First-principles data

[PBEsol] FeNiP₂Br₂ [Pm, No. 6], under an applied pressure of 6 GPa: atomic volume = 15.6 Å³/atom
[PBE] CuCr2Se4 [Fd-3m]: atomic volume = 20.1 Å³/atom; vs experimental value: volume 19.72 Å³/atom (293 K, diffraction)
[rVV10] ScPbPBr₂ [P6̄m2, No. 187], under an applied pressure of 1.5 GPa: atomic volume = 33.6 Å³/atom
[PBEsol] GeSi₅C₅Sn [P3m1, No. 156]: atomic volume = 12.5 Å³/atom
[PET-OMat-S (machine-learned potential)] shandite-type Co₃Sn₂S₂: atomic volume = 15.8 Å³/atom; vs experimental value: volume 15.54 Å³/atom (diffraction)
[PBE] cubic columbium carbide: atomic volume = 11.2 Å³/atom; vs experimental value: volume 11.16 Å³/atom (diffraction)
[PBE] ordered Ta₀.₂₅Nb₀.₇₅N [Pmm2, No. 25]: atomic volume = 10.9 Å³/atom
[MACE-MPA-0 (machine-learned potential)] L10 CoPt [P4/mmm]: atomic volume = 13.5 Å³/atom; vs experimental value: volume 13.34 Å³/atom (diffraction)
[PBEsol] aluminium arsenide: atomic volume = 23.0 Å³/atom; vs experimental value: volume 22.67 Å³/atom (diffraction)
[SevenNet-0 (machine-learned potential)] PbMg5S3Se3 [Cm], at 2 GPa: atomic volume = 25.6 Å³/atom
[PBEsol] SnSi3Ge4 [Amm2], +1.2% biaxial strain in the (001) plane: atomic volume = 23.2 Å³/atom
[PBE] SrCeO3 [P3m1]: atomic volume = 15.7 Å³/atom
[PBEsol] Cd₃Se₃O₁₀ [P2₁, No. 4], (010) biaxial strain, ε = -3%: atomic volume = 13.8 Å³/atom; vs experimental value: unstrained Cd3Se3O10 (P21): volume 14.24 Å³/atom (293 K, diffraction)
[PBEsol] ordered CdSe₀.₅Te₀.₅ [R3m, No. 160]: atomic volume = 31.2 Å³/atom
[PBE+D3(BJ)] ordered Zn₀.₅Hg₀.₅I₂ [P4̄m2, No. 115]: atomic volume = 37.9 Å³/atom
[PBEsol] ordered In₁.₅Al₁.₅N₂As [P3m1, No. 156]: atomic volume = 16.7 Å³/atom
[PET-MAD-S 1.6 (machine-learned potential)] ordered TaSe₀.₅S₀.₅ [P6̄m2, No. 187]: atomic volume = 16.2 Å³/atom
[rigid-ion Morse (force field)] ordered Ge₀.₅Si₀.₅O₂ [P321, No. 150], (0001) biaxial strain, ε = -0.8%: atomic volume = 17.9 Å³/atom
[SevenNet-0+D3(BJ) (machine-learned potential)] Mg₂Zn₃CdO₆ [Cm, No. 8], -3% [010] uniaxial strain: atomic volume = 12.6 Å³/atom
[MACE-MPA-0 (machine-learned potential)] Au₉Ag₂CuIn₃ [P3m1, No. 156], under an applied pressure of 6 GPa: atomic volume = 19.8 Å³/atom
[PBE+D3(BJ)] In₄AlGaSe₃S₃ [Cm, No. 8], (001) biaxial strain, ε = +1%: atomic volume = 23.6 Å³/atom
[CHGNet 0.3.0 (machine-learned potential)] ordered Ba₀.₅Sr₀.₅Zr₀.₅Ti₀.₅O₃ [Pmmm, No. 47]: atomic volume = 13.9 Å³/atom
[MACE-MPA-0+D3(BJ) (machine-learned potential)] Ba2CaTi3O9 [Cmmm]: atomic volume = 12.4 Å³/atom
[SevenNet-0 (machine-learned potential)] AgCrS2 [R3m], +0.75% uniaxial strain along [1-100]: atomic volume = 18.6 Å³/atom; vs experimental value: unstrained AgCrS2 (R3m): volume 18.11 Å³/atom (diffraction)
[rev-vdW-DF2] MgSnO₂ [P4/nmm, No. 129]: atomic volume = 17.4 Å³/atom
[optB86b-vdW] Cd₂ZnTe₃ [Imm2, No. 44], +1.5% [001] uniaxial strain: atomic volume = 33.0 Å³/atom
[PBE] CuGaS2 [P3m1]: atomic volume = 19.5 Å³/atom; vs experimental value: CuGaS2 (I-42d): volume 18.72 Å³/atom (diffraction)
[PBEsol] CuAuTe [Cmcm, No. 63]: atomic volume = 21.7 Å³/atom
[r²SCAN+D3(BJ)] monoclinic elemental selenium [P2₁/c, No. 14]: atomic volume = 30.5 Å³/atom; vs experimental value: volume 30.28 Å³/atom (diffraction)
[LDA] CaCdHg₆S₈ [P4̄2m, No. 111]: atomic volume = 25.3 Å³/atom
[r2SCAN] δ-zirconium(II) hydride [Fm3̄m, No. 225]: atomic volume = 9.2 Å³/atom; vs experimental value: ZrH2 (I4/mmm): volume 9.25 Å³/atom (diffraction)
[LDA] CoVSe₄ [Cmmm, No. 65], under an applied pressure of 10 GPa: atomic volume = 16.8 Å³/atom